Calculated properties

r2SCAN meta-GGA predicts that δ-HfN has an elastic constant C$_{44}$ of 127.2 GPa, a Poisson's ratio (Voigt–Reuss–Hill average) of 0.259, a v$_L$ (polycrystal) of 6.092 km s⁻¹, a S-wave velocity of the polycrystalline material of 3.477 km s⁻¹ and a θ$_D$^el of 510.0 K. Measurements on HfN (Fm-3m) find a C44 of 150 GPa (rock salt), a Poisson's ratio of 0.25 (cubic) and a Debye temperature of 421 K (calorimetric).

MACE-MPA-0 (machine-learned potential) gives Co$_2$W$_2$Ta (space group I4/mmm) an elastic constant C$_{44}$ of 95.06 GPa.

MACE-MPA-0 (machine-learned potential) gives Al$_2$PtCo (space group P3m1) an elastic constant C$_{44}$ of 44.05 GPa.

PET-MAD-S 1.6 (machine-learned potential) gives MoTi$_2$ZrN$_4$ (space group R3m) an elastic constant C$_{44}$ of 177.3 GPa.

PET-MAD-S 1.6 (machine-learned potential) gives TiSiC$_2$ (space group P3m1) an elastic constant C$_{44}$ of 76.07 GPa, a Poisson's ratio (Voigt–Reuss–Hill average) of 0.258, a v$_L$ (polycrystal) of 9.545 km s⁻¹, a S-wave velocity of the polycrystalline material of 5.453 km s⁻¹ and a θ$_D$^el of 795.0 K.

GFN1-xTB (tight binding) gives GeSi$_5$ (space group P3m1) an elastic constant C$_{44}$ of 39.38 GPa, a Poisson's ratio (Voigt–Reuss–Hill average) of 0.273, an empirically estimated Vickers hardness of 6.711 GPa, a v$_L$ (polycrystal) of 7.341 km s⁻¹, a S-wave velocity of the polycrystalline material of 4.102 km s⁻¹ and a θ$_D$^el of 482.8 K.

PET-OMat-S (machine-learned potential) predicts that SnCdMg$_4$O$_6$ (space group P$\bar{3}$m1) has an elastic constant C$_{44}$ of 44.89 GPa.

MACE-MPA-0 (machine-learned potential) gives Fe$_2$BiScO$_6$ (space group R3) (remark: not the ground state) an elastic constant C$_{44}$ of 51.08 GPa, a Poisson's ratio (Voigt–Reuss–Hill average) of 0.319, a v$_L$ (polycrystal) of 5.713 km s⁻¹, a S-wave velocity of the polycrystalline material of 2.946 km s⁻¹ and a θ$_D$^el of 425.9 K.

Stillinger-Weber (force field) gives Zn$_3$Hg$_3$SeTe$_5$ (space group P3m1) an elastic constant C$_{44}$ of 15.83 GPa, a Poisson's ratio (Voigt–Reuss–Hill average) of 0.341, a v$_L$ (polycrystal) of 3.200 km s⁻¹, a S-wave velocity of the polycrystalline material of 1.573 km s⁻¹ and a θ$_D$^el of 169.6 K.

DFT (PBEsol) predicts that SnTl$_4$S$_4$ (space group P$\bar{4}$3m) has an elastic constant C$_{44}$ of 2.44 GPa, a Poisson's ratio (Voigt–Reuss–Hill average) of 0.435, a v$_L$ (polycrystal) of 2.236 km s⁻¹, a S-wave velocity of the polycrystalline material of 0.759 km s⁻¹ and a θ$_D$^el of 84.14 K.

PET-OMAD-S (machine-learned potential) predicts that Sc3C2I (space group P-3m1) has an elastic constant C$_{44}$ of 62.40 GPa, a Poisson's ratio (Voigt–Reuss–Hill average) of 0.197, a v$_L$ (polycrystal) of 6.355 km s⁻¹, a S-wave velocity of the polycrystalline material of 3.905 km s⁻¹ and a θ$_D$^el of 504.9 K.

PET-OMat-S (machine-learned potential) gives TiTa$_2$N$_3$ (space group P$\bar{6}$) an elastic constant C$_{44}$ of 161.8 GPa.

SevenNet-0 (machine-learned potential) predicts that HfNbO4 (space group #115) has an elastic constant C$_{44}$ of 15.65 GPa and a Poisson's ratio (Voigt–Reuss–Hill average) of 0.373.

PET-OMat-S (machine-learned potential) predicts that In$_4$BSb$_5$ (space group R3m) has an elastic constant C$_{44}$ of 18.08 GPa, a Poisson's ratio (Voigt–Reuss–Hill average) of 0.322, an empirically estimated Vickers hardness of 2.566 GPa, a v$_L$ (polycrystal) of 3.440 km s⁻¹, a S-wave velocity of the polycrystalline material of 1.764 km s⁻¹ and a θ$_D$^el of 183.8 K.

WC gives wurtzite GaSb an elastic constant C$_{44}$ of 23.92 GPa, a Poisson's ratio (Voigt–Reuss–Hill average) of 0.255, an empirically estimated Vickers hardness of 4.450 GPa, a v$_L$ (polycrystal) of 4.046 km s⁻¹, a S-wave velocity of the polycrystalline material of 2.321 km s⁻¹ and a θ$_D$^el of 249.7 K. In experiments on GaSb (F-43m), the Poisson's ratio is 0.248 (isotropic average of measured elastic constants), the Knoop hardness is 4.4 GPa, the longitudinal speed of sound is 4.26 km/s (298 K), the transverse speed of sound is 2.52 km/s and the Debye temperature is 266 K.

GFN1-xTB (tight binding) predicts that PtCo$_3$Si$_4$ (space group R3) has an elastic constant C$_{44}$ of 58.11 GPa.

MACE-MPA-0 (machine-learned potential) predicts that CdHg$_2$Te$_3$ (space group P3m1) has an elastic constant C$_{44}$ of 11.42 GPa, a Poisson's ratio (Voigt–Reuss–Hill average) of 0.332, a v$_L$ (polycrystal) of 2.833 km s⁻¹, a S-wave velocity of the polycrystalline material of 1.419 km s⁻¹ and a θ$_D$^el of 142.3 K.

EAM (force field) gives CuPtAg (space group P3m1) an elastic constant C$_{44}$ of 40.35 GPa, a Poisson's ratio (Voigt–Reuss–Hill average) of 0.346, a v$_L$ (polycrystal) of 3.903 km s⁻¹, a S-wave velocity of the polycrystalline material of 1.895 km s⁻¹ and a θ$_D$^el of 260.7 K.

EAM (force field) gives Bh PtCo (space group P$\bar{6}$m2) an elastic constant C$_{44}$ of 58.24 GPa.

r2SCAN meta-GGA predicts that face-centered cubic Au has an elastic constant C$_{44}$ of 26.06 GPa. As measured, Au (Fm-3m) has a C44 of 42 GPa (fcc, 298 K).

DFT (PBE) gives Pd (space group Fm$\bar{3}$m) an elastic constant C$_{44}$ of 63.28 GPa, a Poisson's ratio (Voigt–Reuss–Hill average) of 0.383, a v$_L$ (polycrystal) of 4.427 km s⁻¹, a S-wave velocity of the polycrystalline material of 1.927 km s⁻¹ and a θ$_D$^el of 260.9 K. Measurements on Pd (Fm-3m) find a C44 of 70.8 GPa (fcc, single crystal), a Poisson's ratio of 0.39 (296 K, annealed), a longitudinal speed of sound of 4.599 km/s (298 K, quasi-isotropic), a transverse speed of sound of 1900 m/s (fcc) and a Debye temperature of 274 K (bulk value).

PET-MAD-S 1.6 (machine-learned potential) predicts that Ga$_2$Al$_3$P$_4$As (space group R3m) has an elastic constant C$_{44}$ of 41.00 GPa, a Poisson's ratio (Voigt–Reuss–Hill average) of 0.249, an empirically estimated Vickers hardness of 6.983 GPa, a v$_L$ (polycrystal) of 6.442 km s⁻¹, a S-wave velocity of the polycrystalline material of 3.725 km s⁻¹ and a θ$_D$^el of 447.0 K.

EAM (force field) gives Co3Pt2Ni3 (space group P4mm) an elastic constant C$_{44}$ of 93.93 GPa.

DFT (PBEsol) gives CdLi$_3$ (space group Fm$\bar{3}$m) an elastic constant C$_{44}$ of 21.13 GPa and a Poisson's ratio (Voigt–Reuss–Hill average) of 0.334.